DFT results

According to SevenNet-l3i5 (machine-learned potential), AuCs2O6Pt in Fm-3m has a lowest Γ-point phonon frequency excluding acoustic modes (imaginary reported as negative) of -80.33 1/cm.

According to MACE-MPA-0 (machine-learned potential), Ag2GeO3 in Cmc21 has a V/N of 15.0 Å3/atom.

At the GGA-PBEsol level, Mo5Co3Pt2 in P4/mmm (remark: doubtful: it includes the strain energy of another functional's geometry) shows a heat of formation of -0.12 eV atom⁻¹.

According to PW91, BaO6SrZr2 in Fmm2 (remark: doubtful: it includes the strain energy of another functional's geometry) has a configurational energy (Pmm2 ordering taken as zero) of -8.838 meV atom⁻¹.

At the r²SCAN level, CGe4PbSi4 in Imm2 (+1% biaxial strain in the (001) plane) shows a d_max from C to its first coordination shell of 2.091 Å and a perpendicular strain ε⊥ along the (001) normal of -0.881 %.

According to DFT-LDA, SnSiO4 in C2 has a theoretical E_gap of 2.96 eV.

According to GGA-PBE, Ag3AsBi2Se6 in P-3m1 (on the lattice of Ag3Bi2SbSe6) has a theoretical E_gap of 0.00 eV.

At the GGA-PBEsol level, Cs2Zn3N2Te in P6/mmm (remark: doubtful) shows a directionally averaged hole effective mass (harmonic mean) of 0.646 mₑ.

According to RPBE, cubic Na2S (+1.6% biaxial strain in the (001) plane) has a V/N of 25.8 Å3/atom. Experimentally, unstrained Na2S (Fm-3m) has a volume of 23.39 Å³/atom (diffraction).

At the RPBE level, an isolated sheet of HfS4Sn shows an ionization energy of 6.70 eV.

At the GGA-PBEsol level, SiSn in R3m (+3.6% shear strain between [1-100] and [11-20]) (remark: doubtful) shows an E(ε) − E(0) of 2.516 meV atom⁻¹.

According to GGA-PBEsol, NbO6SnSr2 in Pmm2 has a V/N of 13.4 Å3/atom.

At the rSCAN level, a sheet of CuCl shows a conduction band minimum below the vacuum level of 3.87 eV.

At the GGA-PBEsol level, wurtzite MgTe (+1% biaxial strain in the (11-20) plane) shows a static dielectric constant ε0 of 8.0. Experimentally, unstrained MgTe (β, wurtzite, P63mc) has a static permittivity of 6.1.

According to PET-OMat-S (machine-learned potential), C2N3Ti5 in I4/mmm has a lowest Γ-point phonon frequency excluding acoustic modes (imaginary reported as negative) of 168.7 1/cm.

According to GGA-PBEsol, Ga2Hg2Mn in Fmmm (-2.4% biaxial strain in the (001) plane) (remark: not the ground state) has a theoretical E_gap of 0.00 eV.

At the LAK level, Br12HfPtRb4 in P-3m1 (remark: doubtful: it includes the strain energy of another functional's geometry) shows a heat of formation of -1.66 eV atom⁻¹.

At the GGA-PBE level, SrEu3O4 in Pm-3m shows a heat of formation of -2.76 eV atom⁻¹.

At the GGA-PBE level, AlCu4Ga3O8 in P-3m1 shows a V/N of 11.1 Å3/atom.

At the GGA-PBEsol level, AsB2Sb in R3m (+2% uniaxial strain along [0001]) shows an E(ε) − E(0) of 5.213 meV atom⁻¹ and a uniaxial stress (tension positive) of 5.415 GPa.

According to GGA-PBEsol, AgC2Co6Ti in P4/mmm has a ρ_calc of 8.469 g/cm^3, a mean distance to the closest neighbouring atom of 2.015 Å, a lattice parameter a of 3.723 Å, a c-axis lattice parameter of 7.546 Å and a mean distance between the silver site and the 12 closest atoms of 2.715 Å.

At the PBE+U level, FeNb6O18Pb2 in R3 shows a lattice parameter a of 10.76 Å and a c-axis lattice parameter of 11.93 Å.

At the GGA-PBEsol level, AgHf2 in I4/mmm (remark: doubtful) shows a V/N of 20.0 Å3/atom.

According to r²SCAN, Cu2AlGaO4 in P-3m1 (remark: doubtful) has a directionally averaged hole effective mass (harmonic mean) of 4.179 mₑ.